DFT results

- CoGaSe3 (P3m1, trigonal): r2SCAN+rVV10 V/N 20.3 A^3/atom
- Hg2Ru2O7 (Fd-3m): r2SCAN+rVV10 V/N 12.0 A^3/atom; vs measured: volume 12.06 Å³/atom (293 K, diffraction)
- FeNi2Au (Cmcm, orthorhombic): r²SCAN V/N 12.7 A^3/atom
- chalcopyrite AuInTe2: r2SCAN+rVV10 V/N 32.8 A^3/atom
- CaMgTe2 (R-3m): r2SCANh V/N 29.2 A^3/atom
- AlMo4N5 (P6_3mc, hexagonal): r²SCAN V/N 9.7 A^3/atom
- MnAl3Ge (Cmcm, orthorhombic): r²SCAN V/N 17.2 A^3/atom
- Cr (chromium) (Pm-3n, cubic): r²SCAN V/N 11.5 A^3/atom; vs measured: Cr (Im-3m): volume 11.99 Å³/atom (diffraction)
- Cu2Mn3Te4 (Pna2_1, orthorhombic): r²SCAN V/N 24.7 A^3/atom
- YBi2SbTe6 (C2/m, monoclinic): r2SCAN+rVV10 V/N 35.3 A^3/atom
- Mn3MoN4 (C2/m): r²SCAN V/N 9.6 A^3/atom
- Mn2Ni2SbAs (F-43m): r²SCAN V/N 15.9 A^3/atom
- Mn2CoSi3 (P3, trigonal): r²SCAN V/N 11.3 A^3/atom
- La2PdGe2 (I4_1md, tetragonal): r²SCAN V/N 24.8 A^3/atom
- VCrGe2 (Pnma, orthorhombic): r²SCAN V/N 15.6 A^3/atom
- ZrNiAsH (P-6m2, hexagonal): r²SCAN V/N 12.2 A^3/atom